Calculated properties

* GaAlAs2 [P3m1], -0.8% biaxial strain in the (0001) plane: PET-OMat-S (machine-learned potential) lowest ω_opt(Γ) (< 0 if imaginary) 61.72 cm^-1
* zinc-blende CdSe [F-43m]: SevenNet-l3i5 (machine-learned potential) v_L (polycrystal) 3.443 km s⁻¹, aggregate shear-wave velocity V_S 1.609 km s⁻¹, θ_D from elastic constants 173.7 K; vs measured: CdSe (P63mc): longitudinal speed of sound = 3.57 km/s (single crystal, low temperature, resonant Brillouin scattering), transverse speed of sound = 1.54 km/s (300 K), Debye temperature = 182 K